Computed values

AM05 run on Pt2HfCa (P4/mmm) finished: volume per atom = 19.5 A^3/atom
GGA-PBEsol run on CsSnO6I (P312) finished: lowest q = 0 optical phonon frequency ν_opt (minus sign if imaginary) = 53.25 cm-1, orientationally averaged electronic relative permittivity ε_r,∞ = 3.099, orientationally averaged refractive index in the long-wavelength limit = 1.760
r²SCAN run on SrCaAgBi (F-43m) finished: density ρ = 6.121 g/cc, mean nearest-neighbour distance = 3.396 angstrom, cell length a = 7.843 angstrom, average of the 8 shortest interatomic distances from the Bi site = 3.396 angstrom
r²SCAN run on Ga3InP4 (P3m1), (10-10) in-plane biaxial strain of -3.6% (remark: doubtful) finished: static dielectric constant κ = 11.1
GGA-PBEsol run on tetragonal WO3 (P4/ncc), [110] axis strained uniaxially by -3% finished: lowest q = 0 optical phonon frequency ν_opt (minus sign if imaginary) = -112.3 cm-1
LDA run on LiTl2AlCl6 (Fm-3m) finished: E_form = -1.55 eV per atom
HISS run on Ga5ZnSc (P4/mmm) finished: lowest q = 0 optical phonon frequency ν_opt (minus sign if imaginary) = 55.91 cm-1
GGA-PBEsol run on Au2SrP (I-4m2) finished: elastic constant C13 = 48.44 GPa, elastic constant C33 = 141.6 GPa, elastic constant C44 = 5.44 GPa, Drude ħω_p (rms average over x, y and z) = 3.357 eV, ħω_p,ab = 2.897 eV, Drude ħω_p (c-axis component) = 4.128 eV
r²SCAN run on Be5Pd (F-43m) finished: volume per atom = 8.9 A^3/atom
GGA-PBEsol run on LaZnPO (R-3m) finished: K_0 = 101 GPa
GGA-PBEsol run on Zn2Hg2MgS5 (Imm2) (remark: doubtful) finished: orientationally averaged electronic relative permittivity ε_r,∞ = 7.284, orientationally averaged refractive index in the long-wavelength limit = 2.699
HSE03 run on ZnSnBaSb2 (Cmc2_1), under an applied pressure of 3 GPa finished: volume per atom = 29.3 A^3/atom
HSE run on NiRuV (P-6m2) finished: E_form = -0.07 eV per atom
HSE run on PtK2H4 (I4/mmm) finished: computed E_g = 3.73 eV
LDA run on SrClBr (R-3m), (11-20) in-plane biaxial strain of -0.5% finished: computed E_g = 4.51 eV
r2SCAN+D3(BJ) run on SnTaS2Se2 (P3m1) finished: electronic density of states near the Fermi level (within about 0.2 eV) = 0.488 states/eV per atom
PET-OMAD-S+D3(BJ) (machine-learned potential) run on C2HgN2 (I-42d), under an applied pressure of 2 GPa (remark: without LO-TO splitting) finished: highest Γ-point phonon frequency = 2240 cm-1; vs experiment: C2HgN2 (I-42d) at ambient pressure: highest zone-centre phonon = 2194 cm⁻¹ (infrared spectroscopy)
rVV10 run on KSnFI2 (P21/m) (remark: without LO-TO splitting) finished: highest Γ-point phonon frequency = 369 cm-1
LDA run on TaCs2F4 (Fmmm) finished: computed E_g = 0.00 eV
vdW-DF-cx run on Fe2GeS4 (I-42m) (remark: doubtful: it includes the strain energy of another functional's geometry) finished: E_form = -0.39 eV per atom
r2SCAN50 run on TeSe3O (P1) finished: computed smallest direct gap = 4.643 eV
r²SCAN run on Ga2InBAs4 (R3m), (0001) in-plane biaxial strain of -0.8% (remark: without LO-TO splitting) finished: highest Γ-point phonon frequency = 630 cm-1
HSE run on L12 Ni3Mn, (001) in-plane biaxial strain of -1.6% (remark: without LO-TO splitting) finished: highest Γ-point phonon frequency = 301 cm-1
HISS run on WN (Pnma) finished: electronic density of states near the Fermi level (within about 0.2 eV) = 0.256 states/eV per atom